DFT results

Q: What does r2SCAN give for Y4GeSe3 (space group No. 139)?
A: The electrical resistivity due to phonon scattering at 300 K in the direction of highest conductivity (r²SCAN plus any spin-orbit coupling correction) is 21.23 μΩ cm.

Q: What does r2SCAN give for Ga3ZnNd (space group No. 119)?
A: The enthalpy of formation is -0.54 eV/atom.

Q: What does HSE06 give for Ce6WO12 (space group R-3)?
A: The calculated min. direct gap is 1.11 eV.

Task: estimate the anisotropic Eliashberg theory in r2SCAN result for ZrLa3O (space group No. 221).
Answer: Tc (anisotropic Eliashberg, r2SCAN, any SOC correction included) 3.4 K

Task: estimate the an index that was given by hand result for CaHfN2 (space group R-3m) (gap: HSE06, wavelength: 365, pitch: 164, height: 292) (remark: with an index that was given by hand).
Answer: zone efficiency of a planar lens at 365 nm 13 %, n_film(365 nm) 3.20 and optical constant k of the film at 365 nm 0.80

Q: What does HSE06 give for Bi2WO6 (space group Aea2)?
A: The lattice thermal conductivity (LTC) along the highest-LTC direction, HSE06-BTE, 300 K is 2.57 W/(m·K).

Task: estimate the r2SCAN result for FeMn3La2Si4 (space group No. 115).
Answer: magnetic moment 0.27 Bohr magnetons per atom

Task: estimate the PBEsol result for CaMn2Ge2 (space group I4/mmm).
Answer: shear modulus μ 59 GPa and Young modulus 145 GPa

Task: estimate the HSE06 result for GeSiSe3 (space group P21/c).
Answer: calculated energy gap 2.40 eV

Task: estimate the strained cells' stresses (r2SCAN+rVV10) result for FeSbS (space group No. 14).
Answer: longitudinal (P-wave) modulus fed into AMSET 278 GPa

Q: What does r2SCAN give for orthorhombic CoMnGe?
A: The bulk modulus is 152 GPa.

Task: estimate the OFR2 result for Al6CoGe2 (space group No. 189).
Answer: calculated energy gap 0.00 eV

Q: What does r2SCAN give for Al3MgLa (space group No. 107)?
A: The shear modulus μ is 28 GPa and the Young modulus is 73 GPa.

Task: estimate the r2SCAN result for Mn2CrO6 (space group P-31m).
Answer: density ρ 5.23 g cm⁻³, energy relative to competing phases 60 meV atom⁻¹ and cohesive energy 5.01 eV/atom

Q: What does PBEsol give for Cu4NiHo (space group No. 187)?
A: The density ρ is 9.58 g cm⁻³, the energy relative to competing phases is -7 meV atom⁻¹ and the total density of states (TDOS) at EF is 0.49 per eV per atom.

Task: estimate the r2SCAN result for CoFe6Si (space group No. 166).
Answer: magnetic moment 2.15 Bohr magnetons per atom

Task: estimate the HSE06 result for Ca2BaSi3O9 (space group No. 2).
Answer: phonon thermal conductivity κph at 300 K in the best heat-conducting direction, calculated with HSE06 2.28 W/(m·K)

Task: estimate the r2SCAN+rVV10 result for Rh6ScP4 (space group No. 174).
Answer: magnetic moment 0.00 Bohr magnetons per atom

Task: estimate the isotropic Eliashberg theory in r2SCAN result for MgZn2-type Ru2Tm.
Answer: isotropic Migdal–Eliashberg critical temperature 7.8 K

Task: estimate the r2SCAN result for Pb2Fe13 (space group No. 2).
Answer: bulk modulus 131 GPa

Task: estimate the r2SCAN+rVV10 result for GaZnBa3 (space group No. 63).
Answer: volume per atom 38.7 Å³/atom

Task: estimate the r2SCAN result for the (3 1 0) facet of In5Li2 (space group No. 127).
Answer: WF 3.86 eV

Task: estimate the r2SCAN result for chalcopyrite ZnSnAs2 (space group I-42d).
Answer: volume per atom 25.3 Å³/atom
Measurements on it find a volume of 25.04 Å³/atom (diffraction).

Task: estimate the Boltzmann equation in r2SCAN result for ZnMg4O5 (space group No. 12).
Answer: relative coherence contribution to the lattice thermal conductivity at 300 K (BTE, r2SCAN) 5.00 %, max/min LTC anisotropy at 300 K (DFT-r2SCAN + BTE) 1.86, worst-direction phonon thermal conductivity kph at 300 K (Boltzmann transport, r2SCAN) 11.37 W/(m·K), mean relative phonon linewidth at 300 K (BTE, r2SCAN) 1.40 % and Tr(κL)/3 (r2SCAN, T = 300 K) 16.2 W/(m·K)

Q: What does r2SCAN give for spinel zinc gallate (space group No. 227)?
A: The largest longitudinal-mode acousto-optic figure of merit is 1.46 10⁻¹⁵ s³/kg, the Brillouin figure (n⁷p²/ρv)_max is 28.7 10⁻⁹ m² s/kg, the mean refractive index change per unit pressure is -2.51 10⁻³ per GPa and the maximum stress-optic constant C is 3.16 per TPa.

Task: estimate the r2SCAN, with independent particles result for Mn3Pd20P6 (space group Fm-3m).
Answer: optical constant k of the film at 365 nm 2.25 and n_film(365 nm) 2.20

Q: What does r2SCAN give for Ni2Fe5 (space group No. 166)?
A: The magnetic moment is 2.23 Bohr magnetons per atom.

Q: What does r2SCAN give for HfGe2O6 (space group No. 15) (no spin)?
A: The enthalpy of formation is -2.43 eV/atom.

Q: What does r2SCAN give for In2GeTe (space group I-42d)?
A: The density ρ is 5.45 g cm⁻³, the energy relative to competing phases is -12 meV atom⁻¹ and the cohesive energy is 2.98 eV/atom.

Q: What does r2SCAN+rVV10 give for the (0001) surface of Zr2N2S (space group P63/mmc)?
A: The surface energy σ is 1.43 J m⁻².

Task: estimate the r2SCANh result for dolomite-type BaSnB2O6.
Answer: electronic dielectric constant 2.95, minimum optical phonon frequency at q = 0 96 cm⁻¹ and max. Gamma-point phonon frequency (incl. LO/TO splitting) 1404 cm⁻¹

Q: What does r2SCAN give for LaCN2Br (space group No. 11)?
A: The shear modulus μ is 38 GPa and the Young modulus is 98 GPa.